Simulation summary

- Li2NbO6Sb [R-3]: r2SCAN meta-GGA θD from the mean sound velocity 691.2 K
- hcp cadmium metal, at 6 GPa: r2SCAN meta-GGA (remark: without LO-TO splitting) maximum zone-center phonon frequency (no LO-TO splitting) 127 cm-1
- ilmenite cadmium titanium oxide: DFT (PBEsol) (remark: without LO-TO splitting) maximum zone-center phonon frequency (no LO-TO splitting) 675 cm-1 [experiment: highest zone-centre phonon 694 cm⁻¹ (powder, Raman spectroscopy)]
- Ga2PSb [R3m], on the lattice of In2PSb: DFT (PBE) (remark: without LO-TO splitting) maximum zone-center phonon frequency (no LO-TO splitting) 252 cm-1
- Co2InNi [I4/mmm]: DFT (PBEsol) atomic volume 12.5 Å³ per atom
- Ba2LaO6Ta [R-3]: DFT (PBE) cell parameter a 6.186 Å, lattice parameter c 14.89 Å, theoretical density 6.968 g/cm^3, mean distance to the closest neighbouring atom 2.196 Å, minimum distance from Ta to its nearest neighbors 2.018 Å, longest Ta bond length in the first coordination shell 2.018 Å
- Al2InN5Sc2 [C2/m]: DFT (PBEsol) minimum distance from Sc to its nearest neighbors 2.122 Å, longest Sc bond length in the first coordination shell 2.353 Å
- F3InMn [R3m]: DFT (PBEsol) bulk modulus K 63 GPa
- BaO6SrTi2 [P4/mmm]: PET-OMAD-S+D3(BJ) (machine-learned potential) atomic volume 11.9 Å³ per atom
- Sb [I41/amd]: DFT (PBEsol) atomic volume 28.2 Å³ per atom [experiment: Sb (R-3m): volume 29.96 Å³/atom (4 K, diffraction)]
- alpha-LiAlO2 [R-3m], -2.4% biaxial strain in the (0001) plane: rigid-ion Morse (force field) strain energy 15.91 meV per atom, ⟨σ∥⟩ (tension positive) -13.93 GPa
- CoSe [P63/mmc], at 2 GPa: DFT (PBEsol) (remark: without LO-TO splitting) maximum zone-center phonon frequency (no LO-TO splitting) 259 cm-1
- Ge2PbSn [P-4m2]: DFT (PBEsol) atomic volume 29.9 Å³ per atom
- C3NbTa2 [P-3m1]: MACE-MPA-0 (machine-learned potential) shear modulus (VRH average) 204.0 GPa, Young's modulus (Voigt–Reuss–Hill average) 516.3 GPa, second-order elastic constant C11 625.5 GPa, second-order elastic constant C12 218.5 GPa, second-order elastic constant C13 253.6 GPa, second-order elastic constant C33 597.9 GPa
- BaCuO4Ti [I4mm], at 4 GPa: DFT (PBEsol) DOS within ~0.2 eV of EF 0.091 states/eV per atom
- thallium manganese fluoride [Pm-3m]: DFT (PBE) (remark: not the ground state) bulk modulus K 65 GPa